Calculated properties

compound; space group; system; functional; remark; result; experiment
ZnCu2Cl4; P-42m, #111; -; GFN1-xTB (tight binding); -; calculated lowest direct bandgap 2.673 eV; -
ordered GaTe0.25Se0.75; Pm, #6; -; rVV10; -; bulk modulus B 29 GPa; -
PbCl4; I-42m, #121; -; r2SCAN+D3(BJ); -; lowest zone-center optical phonon frequency (negative if imaginary) 60.25 cm^-1; -
NbTl2RbSe4; I-42m, #121; under 3 GPa; HSE06; without LO-TO splitting; highest Γ-point phonon frequency 325 cm^-1; -
SnIn2Cl2Br2; C2/m, #12; -; r2SCAN+rVV10; -; calculated lowest direct bandgap 1.763 eV; -
Pb2Y; Cmcm, #63; biaxially strained by +1.5% in the (100) plane; LDA; doubtful; density of states N(E) averaged over approximately EF ± 0.2 eV 0.483 states/eV per atom; -
ZnAgAu2; P4mm, #99; -; r2SCAN; -; heat of formation -0.09 eV per atom; -
La2Pd2SiAs; P-6m2; at 2 GPa; PBEsol; without LO-TO splitting; highest Γ-point phonon frequency 300 cm^-1; -
PbMg2GeP2As2; C2, #5; -; MS2; -; effective mass of electrons 0.12 m0; -
Ruddlesden-Popper SnBa2O4; -; biaxially strained by -1.6% in the (001) plane; optB88-vdW; -; "total energy per atom referenced to zero strain 5.073 meV atom⁻¹; average in-plane stress (σxx + σyy)/2 (tensile > 0) -3.111 GPa"; -
ordered Cs0.5K0.5Ga0.5In0.5Cl3; R3, #146; -; LDA; -; effective mass of electrons 0.40 m0; -
ordered Sb0.5P0.5As2Ga2; R3m, #160; under 2 GPa; PET-MAD-S 1.6 (machine-learned potential); -; average volume per atom 23.4 Å3/atom; -
AlLiI4; I-4, #82; biaxially strained by -1% in the (100) plane; HSE06; -; "lattice constant c 11.28 Å; ρ 3.477 g/cm³; average nearest-neighbour interatomic distance 2.590 Å; shortest I nearest-neighbour distance 2.549 Å; maximum distance from I to its first-shell neighbors 2.793 Å; strain component in the direction normal to (100) 1.158 %"; -
InBa3N; Pm-3m, #221; -; PBEsol; -; average volume per atom 33.0 Å3/atom; -
BeNaSb; P4/nmm, #129; -; HSE06; without LO-TO splitting; highest Γ-point phonon frequency 480 cm^-1; -
NiRu2W; I4/mmm, #139; -; PBEsol; -; "density of states N(E) averaged over approximately EF ± 0.2 eV 1.058 states/eV per atom; average electron speed at the Fermi level 3.952 10⁵ m/s; polycrystalline shear modulus in the Voigt-Reuss-Hill approximation 136.1 GPa; Hill Young's modulus EH 356.3 GPa; C11 441.2 GPa; C12 213.7 GPa"; -
rock-salt HfC; -; uniaxial strain ∥ [110]: +1.5%; HSE06; without LO-TO splitting; highest Γ-point phonon frequency 432 cm^-1; -
CsGaSe2; C2/c; -; PBEsol; -; heat of formation -0.97 eV per atom; -
RhKF6; R-3, #148; under 20 GPa; PET-OMat-S (machine-learned potential); -; average volume per atom 10.8 Å3/atom; -
ordered CaAl0.5In1.5O4; Pm, #6; -; r2SCAN; -; heat of formation -2.42 eV per atom; -
LiBO2; I-42d; -; r2SCAN; -; calculated energy band gap 8.14 eV; LiBO2 (P21/c): optical gap = 7.56 eV (vacuum-UV transmission cutoff)
ordered Ba0.5Sr0.5GaSi; P4mm, #99; -; r2SCAN; -; average volume per atom 26.5 Å3/atom; -
HfHgCuNaSSe3; P1, #1; -; SevenNet-0 (machine-learned potential); -; lowest zone-center optical phonon frequency (negative if imaginary) 25.76 cm^-1; -
In3PtSn8; Pm-3m; -; HSE06; -; "C11 78.80 GPa; C12 37.03 GPa; C44 -2.77 GPa"; -
InAgSeS; I212121, #24; -; r2SCAN+D4; doubtful: it includes the strain energy of another functional's geometry; E_mix (ref. AgInSe2 and AgInS2, both I-42d) 2.234 meV atom⁻¹; -
MoNbSi; Ima2, #46; -; PBEsol; -; bulk modulus B 228 GPa; -
IrSbTe; P213; -; LDA; -; average volume per atom 21.3 Å3/atom; -
Bi2GeO5; Cmc21, #36; -; PBEsol; -; total (electronic + ionic) dielectric constant 31.5; -
RhAl2Ru3Mo2; Amm2, #38; -; HSE06; -; calculated energy band gap 0.00 eV; -
CsCl2; C2/m; on the lattice of CsBr2; r2SCAN; without LO-TO splitting; highest Γ-point phonon frequency 366 cm^-1; -
Mg2Hg2Se3Te; R3m; -2% biaxial strain in the (11-20) plane; r2SCANh; -; calculated energy band gap 0.81 eV; -
BaAuCu; P-6m2; -; LDA; -; heat of formation -0.38 eV per atom; -